DFT results

Crystal	Space group	Case	Functional	Remark	Result	expt.
Mg₂SiSe₄	I4̄, #82	-	r2SCAN+rVV10	-	total magnetic moment per atom 0.00 μB/atom	-
SmUN₂	R3̄m, #166	dilute O solute	r²SCAN	-	N-site substitutional solution enthalpy of O -6.01 eV; E_sol(O_N) at the solubility limit -0.21 eV; volume change per O atom substituting for N -2.2 Å3	-
Ba₂RuH₆	Fm3̄m, #225	(5 5 1) face	r2SCAN+rVV10	-	specific surface energy 0.73 J/m^2	-
ordered Ga₀.₅Al₀.₅P	R3m, #160	(112̄0) face	r²SCAN	-	IP 5.76 eV	-
NiCu2Be2	I4/mmm	(001) surface	r²SCAN	on (001), next to Cu	dissociative adsorption barrier of gas-phase H₂ (r2SCAN) 0.41 eV; r2SCAN TS energy for H₂ dissociation relative to the gas-phase molecule and clean surface 0.41 eV	-
cubic Ag₃PO₄	-	-	r²SCAN	-	volume 13.6 Å3/atom	volume 13.68 Å³/atom (diffraction)
2H-SiC	P6₃mc, #186	(112̄0) face, slab: large	the study of adsorption in HSE06+D4 (starting from r2SCAN's structures)	-	HSE06-D4 Ead of H -0.71 eV	-
Ni₂RuTaRe₂O₁₁F	Amm2, #38	-	r²SCAN	the magnetic order is undecided	largest atomic magnetic moment 1.63 μ_B; saturation magnetization 0.24 T; magnitude of the spin polarization at the Fermi level 100 %; FM stabilisation energy against the most favourable competing order 2 meV per magnetic atom	-
BiIn₃Te₄	I4/mmm, #139	(1 0 0) face	r2SCAN+rVV10	-	specific surface energy 0.38 J/m^2	-
RbZrTi₄NbSi₁₀Sb₂	Imm2, #44	-	r²SCAN	-	total magnetic moment per atom 0.00 μB/atom	-
Mn₅CuSb₃	P4/nmm, #129	-	r²SCAN	-	K0 50 GPa	-
Sr6PbGeO2	Cmcm	(121) surface	r²SCAN	on (121), N next to Sr, H to O and Sr	kinetic barrier to dissociation of surface-bound NH₃ with the r2SCAN meta-GGA 0.22 eV; r2SCAN TS energy for NH₃ dissociation relative to the gas-phase molecule and clean surface -0.45 eV	-
Ba₄AgPd₂O₆Br₂	I4/mmm, #139	-	r2SCAN+rVV10	-	modulus of elasticity in shear 43 GPa; Young's modulus 106 GPa	-
KGa₂Mo₂O₈(AsO₄)	P1̄, #2	no spin	r2SCAN+rVV10	-	volume 14.1 Å3/atom	-
Al34(NH)4(NH2)N31	Cm	-	r²SCAN	-	computed energy gap 4.28 eV	-
K₂PbSi₃O₉	P6₃/m, #176	-	r²SCAN	-	computed energy gap 3.20 eV	-